{"compound": "BaZnS2O8", "space_group": "P-3", "method": "RS-DDH", "calculated smallest direct gap [eV]": 9.298}
{"compound": "TiNiAgAl", "space_group": "F-43m", "method": "SevenNet-0 (machine-learned potential)", "volume [Å³ per atom]": 15}
{"compound": "Al4SnSiTe2", "space_group": "I-4", "system": "-1% biaxial strain in the (001) plane", "method": "PET-OMAD-S+D3(BJ) (machine-learned potential)", "volume [Å³ per atom]": 27}
{"compound": "In8N3As4P", "space_group": "P3m1", "method": "r2SCAN", "density [g/cm³]": 5.839, "mean distance to the nearest neighbour [Å]": 2.371, "lattice constant a [Å]": 3.996, "lattice constant c [Å]": 26.55, "mean distance from the P site to its 4 nearest neighbours [Å]": 2.511}
{"compound": "B19 TiAu", "space_group": "Pmma", "system": "+1.5% uniaxial strain along [010]", "method": "r2SCAN", "volume [Å³ per atom]": 17, "lab value": "unstrained TiAu (Pm-3m): volume = 17.23 Å³/atom (diffraction)"}
{"compound": "Co2Ni3Pt3Al4", "space_group": "Pm", "system": "under 15 GPa pressure", "method": "PBEsol", "density of states within about 0.4 eV of the Fermi level [states/eV per atom]": 0.757, "spin polarisation near the Fermi level [%]": -13.82, "largest spin moment on one atom [μB]": 0.663}
{"compound": "Mg8Si3GeO16", "space_group": "Pm", "method": "SevenNet-l3i5 (machine-learned potential)", "volume [Å³ per atom]": 11}
{"compound": "CaCuBi", "space_group": "F-43m", "method": "HSE06", "remark": "doubtful: it includes the strain energy of another functional's geometry", "formation energy [eV per atom]": -0.6}